Compound	Symmetry	System	Method	Remark	Result	lab value
barium pyroarsenate	Pnma, No. 62	-	DD-r2SCANH with spin-orbit coupling	-	calculated band gap Eg 7.7 eV	-
Cu5CsTeSe2	Pm, No. 6	-	r2SCAN	-	formation energy per atom -0.3 eV atom⁻¹	-
Al2Li2Si3O10	P-1, No. 2	F_O defect	the study of a defect in DD-RSH-CAM (on r2SCAN's structures)	-	donor level below the CBM (DD-RSH-CAM) 1.49 eV; defect acceptor level above the VBM (DD-RSH-CAM) 8.22 eV	-
TlPd3	Pm-3m, No. 221	H_i defect	PBE	-	interstitial hydrogen binding energy 0.56 eV; ΔV on adding one H atom 2.1 Å3; net cell magnetic moment change ΔM for one added H atom 0.00 μ_B	-
AlPO4	Cmcm	compare: structure	LDA	-	V_LDA 9.40 A^3/atom; E_f (LDA) -2.950 eV atom⁻¹	AlPO4 (P3121): volume = 12.86 Å³/atom (diffraction); AlPO4 (phase not stated): formation enthalpy = -1733 kJ/mol (298 K)
Os2BaB2	Fddd, No. 70	-	r2SCAN	-	formation energy per atom -0.1 eV atom⁻¹	-
marcasite-type OsP2	Pnnm	-	r2SCAN	-	calculated band gap Eg 0.9 eV	optical gap = 1.2 eV (ceramic, 298 K, diffuse reflectance)
Zr3Mg2As5	C2/m, No. 12	-	r2SCAN	-	volume per atom 21 A^3/atom	-
GaP with Be impurities at 10^17 cm⁻³, grown at 850 °C under conditions corresponding to 0.3 on a scale from anion-poor (0) to anion-rich (1)	-	-	VASP (PBEsol with hybrid band edges)	-	log₁₀ of the free-hole density nh in cm⁻³ 16.98; log10 of the compensating charge density in cm⁻³ 12.05; log₁₀(solubility/cm⁻³) 20.02; supersaturation of the dopant -1.01 eV	-
YBS3	Pna2_1, No. 33	-	HSE06	-	calculated band gap Eg 3.3 eV	-
Ca2PN3	Cmc21	-	r2SCAN	-	magnetic moment per atom 0.0 μB/atom	-
Si with 3×10¹⁶ cm⁻³ Al at −0.25% strain	-	-	VASP (r2SCAN)	the next with an even envelope	energy difference between the ground state and the next level 11.2 meV	-
AlInBaTe4	P4/nbm, No. 125	-	HSE06	-	calculated minimum direct energy gap 1.84 eV	-
europium monoxide	Fm-3m, No. 225	-	r2SCAN	-	largest local moment 6.65 μ_B; μ0M 2.53 T; absolute spin polarisation at the Fermi level 84 %; lowest energy among non-FM spin configurations, referenced to FM 43 meV per magnetic atom	ordered moment = 6.9 μB (rock salt, for Eu), saturation magnetisation = 2.4 T (NaCl type, approximate)
ZrMgSc2As4	R3m, No. 160	-	r2SCAN	-	magnetic moment per atom 0.0 μB/atom	-
UCoTe2	P4/nmm, No. 129	-	r2SCAN	-	largest local moment 2.69 μ_B; μ0M 0.21 T; absolute spin polarisation at the Fermi level 58 %; lowest energy among non-FM spin configurations, referenced to FM -45 meV per magnetic atom	-
LaCsSe2	R-3m, No. 166	-	r2SCAN+rVV10	-	calculated band gap Eg 2.5 eV	-
BeZnO2	Pna2_1, No. 33	-	r2SCAN+rVV10, averaged at 300 K	-	average hole effective mass 2.33 m₀	-
H in Mo with 1000 ppm Rh at 100 °C	-	-	our DFT code (LDA)	-	migration barrier 0.117 eV; binding energy Eb of the trap site 0.271 eV; decimal logarithm of the apparent diffusion coefficient in square metres per second -9.609; log10 of the apparent Sieverts constant in mol m⁻³ Pa^(−1/2) -4.46	-
Cd2Rh2U	I4/mmm, No. 139	-	r2SCAN	the magnetic order is undecided	largest local moment 1.87 μ_B; μ0M 0.25 T; absolute spin polarisation at the Fermi level 21 %; lowest energy among non-FM spin configurations, referenced to FM 1.1 meV per magnetic atom	-
BiRbCl4	P2/c, No. 13	-	r2SCAN+rVV10	-	theoretical density 3.76 g/cm^3; E_compound − E_competing phases 29 meV atom⁻¹; cohesive energy of the solid 3.05 eV atom⁻¹	-
Sn-FER (silica framework with 0 Ge)	-	-	our DFT code (PBE-D3)	-	binding energy Eb of adsorbed H2O 60.3 kJ/mol; theoretical density 1.93 g/cm^3; maximum diameter of a sphere that can diffuse through 3.9 Å	-
Li5Rb3GeO6	Cccm, No. 66	-	r2SCAN	-	theoretical density 3.74 g/cm^3; E_compound − E_competing phases 48 meV atom⁻¹; cohesive energy of the solid 3.94 eV atom⁻¹	-
Rh3Ce4	I-43d, No. 220	-	PBE	-	volume per atom 24 A^3/atom	-
NiCeSi	I4_1md, No. 109	-	the Hubbard-I limit (on PBEsol, with multiplets scaled to measurement)	-	Hubbard-I f-ion valence 3; Hubbard-I excitation energy for fⁿ → fⁿ⁺¹ + valence-band hole 4.4 eV	-
PbCdI3	P-31m	-	r2SCAN+rVV10	-	theoretical density 5.72 g/cm^3; E_compound − E_competing phases 110 meV atom⁻¹; cohesive energy of the solid 2.30 eV atom⁻¹	-
GaAs, doped with 10^17.65 cm⁻³ Zn, grown at 500 °C with anion share 1	-	-	our DFT code (r2SCAN)	in holes, at the solubility limit	log₁₀(doping limit/cm⁻³) 19.65	-
2H-NbSe2	P63/mmc	-	optB86b-vdW	-	magnetic moment per atom 0.0 μB/atom	-
BiCl3	Cmc21	-	HSE06+D3	-	formation energy per atom -1.1 eV atom⁻¹	BiCl3 (phase not stated): formation enthalpy = -379 kJ/mol (298 K)
Ba3Si4H2	R-3m, No. 166	(0001) slab	r2SCAN+rVV10	-	E_surf 0.4 J/m^2	-
LuNaO2	C2, No. 5	-	HSE06	-	calculated minimum direct energy gap 5.71 eV	-
Zr2PbC	P63/mmc	(0001) surface	r2SCAN	on the Zr side of (0001), nearest to Zr	energy barrier for dissociating gaseous H2 on the surface (r²SCAN) 0.11 eV; H2 dissociation TS energy (r2SCAN) 0.11 eV; final-state energy for H2 dissociation onto adjacent sites (r2SCAN) -2.53 eV	-